Calculated properties

1. chalcopyrite silver thioaluminate: DFT-r2SCAN cell volume per atom 21.2 Å3/atom; vs measured: volume = 20.80 Å³/atom (diffraction)